At the LDA level, wurtzite GaP (No. 186) (+1% equibiaxial strain in (10-10)) shows a mean atomic volume of 20.3 Å3/atom. Measurements on unstrained GaP (F-43m) find a volume of 20.24 Å³/atom (diffraction).
At the PBE level, monoclinic LaTaO4 (No. 14) shows a cell length a of 7.764 Å, a b-axis length of 5.590 Å, a unit-cell edge length c of 7.862 Å, a mass density of 7.613 g/cc, an average nearest-neighbor distance of 2.040 Å and a lattice parameter β (conventional cell) of 101.1 deg. In the lab, LaTaO4 (P21/c) shows a = 7.63, b = 5.579, c = 7.822 Å (monoclinic P21/c, ceramic, 303 K, powder diffraction, on the paper's own axes).
At the GW (G₀W₀@PBEsol) level, zinc-blende BP (F-43m) shows a computed band gap of 1.90 eV. In the lab, it shows a band gap of 2.0 eV (adamantine, 300 K).
At the r²SCAN+rVV10 level, EuAl2Si2 (No. 164) shows a net magnetization of 1.38 μ_B/atom. Measurements on EuAl2Si2 (P-3m1) find a saturation moment per atom of 1.4 μB (single crystal, in a saturating field, 2 K, SQUID magnetisation).